Simulation summary

We ran DFT (PBE) on Ge₃S₂Te (No. 164) and found that its mean atomic volume is 22.3 Å^3/atom.
When B₆Mo₅ (No. 65) is calculated with DFT (r2SCAN), the mean atomic volume is 9.9 Å^3/atom.
We ran HSE06+SOC on AsCa₂H (No. 123) (remark: doubtful: the step to a band edge, which was taken from another method's bands, may not hold here) and found that its computed Eg (direct) is 1.041 eV.
We ran DFT (PBEsol) on Co₆Ge₃HfSi₃ (No. 187) (+1.5% [11-20] uniaxial strain) and found that its mean atomic volume is 12.4 Å^3/atom.
When GeSiO4 (Cmmm) is calculated with DFT (PBEsol), the a-axis lattice constant is 6.053 angstrom, the cell length b is 6.120 angstrom, the unit cell dimension c is 2.779 angstrom, the density is 5.313 g/cc, the ⟨dNN⟩ is 1.806 angstrom and the d_min(Ge–first shell) is 1.856 angstrom.
We ran DFT-LDA on N₂NbTi (No. 10) (+1.6% biaxial strain parallel to (001)) and found that its density of states N(E) averaged over approximately EF ± 0.4 eV is 0.430 states/eV per atom, its elastic strain energy is 7.906 meV/atom and its half-trace of the in-plane stress tensor (compression negative) is 8.194 GPa.
We ran DFT (PBE) on CdIn (P-6m2) and found that its a-axis lattice constant is 3.281 angstrom, its unit cell dimension c is 5.508 angstrom, its density is 7.349 g/cc and its ⟨dNN⟩ is 3.281 angstrom.
We ran PET-OMat-S (machine-learned potential) on AlAs₂In₃P₂ (No. 25) (+1.5% biaxial strain parallel to (001)) and found that its mean atomic volume is 26.7 Å^3/atom.
When AsNbO₄ (No. 65) is calculated with DFT (r2SCAN), the electron band mass is 0.28 m_0.
When As₂InK₂Na (No. 72) is calculated with DFT (PBE) (remark: without LO-TO splitting), the top zone-centre optical mode is 197 cm-1.
When β-NOTa (No. 14) (-1.2% [001] uniaxial strain) is calculated with HSE06@PBE, the computed VBM–CBM gap is 3.28 eV. As measured, unstrained NOTa (P21/c) has a band gap of 2.5 eV (approximate value).
We ran SevenNet-l3i5 (machine-learned potential) on MnN₂Ti (No. 194) (remark: not the ground state; without LO-TO splitting) and found that its top zone-centre optical mode is 613 cm-1.
When Ge₂N₄Sn (No. 74) (under biaxial strain of +2% in the (001) plane, other dimensions fixed) is calculated with DFT (PBE), the electron band mass is 0.12 m_0.
We ran GW (G0W0@PBE) on GaAlSeS (P3m1) (+2.4% biaxial strain in the (0001) plane, other dimensions held) and found that its computed Eg (direct) is 2.247 eV.
We ran DFT (PBEsol) on CoHfSi₂V (No. 119) and found that its mean atomic volume is 14.1 Å^3/atom.
We ran mBJ on ordered Zr₀.₇₅Hf₀.₂₅O₂ (No. 166) and found that its computed Eg (direct) is 5.059 eV.
When HfO₆SnSr₂ (No. 225) (P = 4.5 GPa) is calculated with SevenNet-l3i5 (machine-learned potential), the mean atomic volume is 13.7 Å^3/atom.
We ran AM05 on CaIn₂Si₂ (No. 99) (+2% biaxial strain parallel to (001)) and found that its mean atomic volume is 28.0 Å^3/atom.
We ran DFT (r2SCAN) on antimony tetroxide (No. 225) (remark: doubtful) and found that its energy relative to the C2/c phase is 504.9 meV/atom.
We ran DFT (PBEsol) on BaCd₄La (No. 216) (+0.75% [001] uniaxial strain) and found that its density is 7.504 g/cc, its ⟨dNN⟩ is 3.202 angstrom, its d_min(La–first shell) is 3.566 angstrom, its maximum distance from La to its first-shell neighbors is 3.737 angstrom and its ⟨ε⊥⟩ is -0.208 %.
We ran DFT (PBEsol) on BiLuAl2O6 (I-42m) (at 4 GPa) and found that its mean atomic volume is 10.1 Å^3/atom.
We ran DFT (PBE) on ordered Hf₀.₅Zr₀.₅O₂ (No. 115) (P = 6 GPa) and found that its computed Eg (direct) is 4.372 eV.
We ran SevenNet-l3i5 (machine-learned potential) on ScTaSiGe (Pmc21) and found that its mean atomic volume is 17.0 Å^3/atom.
When m-zirconia (+3% biaxial strain parallel to (001)) is calculated with HSE06@PBE, the computed VBM–CBM gap is 5.48 eV. Experimentally, unstrained ZrO2 (P21/c) has a band gap of 5.5 eV.
When Ti7NbN8 (C2/m) is calculated with SevenNet-l3i5 (machine-learned potential), the compression modulus is 298 GPa.
When CdMgO₆W₂ (No. 31) is calculated with PET-OMAD-S (machine-learned potential) (remark: without LO-TO splitting), the top zone-centre optical mode is 719 cm-1.
When As₃Ga₄In₄P₅ (No. 8) (Cm configuration, 50% heteroatomic pairs) is calculated with DFT (PBE), the heat of formation is -0.28 eV/atom.
We ran DFT (PBE) on Au (Im-3m) and found that its mean atomic volume is 18.0 Å^3/atom. As measured, Au (Fm-3m) has a volume of 16.96 Å³/atom (diffraction).
We ran MACE-MPA-0 (machine-learned potential) on La₂O₁₀Ti₃Zn (No. 119) and found that its mean atomic volume is 12.6 Å^3/atom.
When Fe₃Ni₅Pt₄ (No. 47) (+2.4% [001] uniaxial strain) is calculated with DFT (r2SCAN), the computed VBM–CBM gap is 0.00 eV.
When AgCu3Au2Sn2 (Amm2) is calculated with DFT (PBEsol), the density of states N(E) averaged over approximately EF ± 0.2 eV is 0.271 states/eV per atom.
When CuAu-ordered Ga₀.₅Al₀.₅N (No. 115) is calculated with HSE03, the computed VBM–CBM gap is 4.11 eV.